DFT results

| Compound | Space group | Case | Method | Remark | Result | experiment |
|---|---|---|---|---|---|---|
| MnCoPt3Ni3 | P-4m2 | neutral antisite platinum on the cobalt sublattice, 32-atom cell, μ_i = μ_i(pure element) | LDA | - | formation energy E_f 0.18 eV | - |
| Cd5S4Se | R3m | neutral oxygen interstitial, 30-atom cell, μ_i = μ_i(pure element) | PBE+D3 | doubtful: it includes the strain energy of another functional's geometry | formation energy E_f -0.09 eV | - |
| orthorhombic palladium disulfide | Pbca | - | rVV10 | - | length of lattice vector a 5.594 angstrom; lattice parameter b 5.666 angstrom; lattice constant c 7.490 angstrom; density 4.771 g/cc; average distance from each atom to its closest neighbor 2.202 angstrom; average interlayer spacing 3.745 angstrom | a = 5.46, b = 5.541, c = 7.531 Å (powder, on the paper's own axes), density 4.71 g/cm³ (orthorhombic) |
| AuIn | P4/mmm | (110) surface, 7.8 Å film | PBEsol | doubtful | DOS near E_F (about ±0.2 eV) 0.312 states/eV per atom | - |
| cubic aluminum fluoride | - | neutral aluminum-site vacancy, cell size N_atoms = 32 | PBE | - | average outward displacement of the defect's nearest neighbors 0.022 angstrom; max. displacement of host atoms 0.022 angstrom | - |
| GaAlN2 | Pmc2_1 | (010) surface plane, 10.9-Å-thick slab | PBEsol | - | average distance from each atom to its closest neighbor 1.868 angstrom; extent of the slab's atomic coordinates along the surface normal 8.956 angstrom; shortest interatomic distance 1.809 angstrom | - |
| Pb2SnTiO6 | P4mm | - | PBEsol | - | calculated largest eigenvalue gap in the neighborhood of the Fermi level 2.234 eV; calculated E_gap (HOMO-LUMO) 2.234 eV | - |
| W2MoS3Se3 | Cm | nanosheet, layer number N = 1 | rev-vdW-DF2 | doubtful | ionization potential 5.70 eV | - |
| HfZrSi2O8 | I-4m2 | - | PBEsol | - | average volume per atom 10.8 Å3/atom | - |
| calcium diantimonide | P2_1/m | - | WC | doubtful | average volume per atom 27.8 Å3/atom | - |
| Hf2ZrSe3Te3 | P3m1 | titanium-on-hafnium substitution (site 2 of 2), substitution level 1/8 | PET-OMAD-S (machine-learned potential) | doubtful: it includes the strain energy of another functional's geometry | substitution energy E_sub 0.53 eV | - |
| CrTaSe4 | Pmn2_1 | - | rev-vdW-DF2 | - | formation enthalpy -0.63 eV per atom | - |
| tin dioxide | P3_221 | (0001) surface plane, 10.4-Å-thick slab | PBE | - | ionization potential 7.32 eV | SnO2 (rutile, P42/mnm): ionisation energy 8.5 eV |
| 3R-gallium selenide | - | nanosheet, 2-layer | PBE+D3(BJ) | - | cleaving energy 0.31 J m-2 | - |
| alpha-beryllium chloride | Ibam | bromine-on-chlorine substitution, substitution level 1/20 | HSE06@PBE | - | calculated largest eigenvalue gap in the neighborhood of the Fermi level 7.522 eV; calculated E_gap (HOMO-LUMO) 7.522 eV | - |
| CdSnAs2 | R-3m | (11-20) surface, 6.0 Å film | rSCAN | - | DOS near E_F (about ±0.2 eV) 0.757 states/eV per atom | - |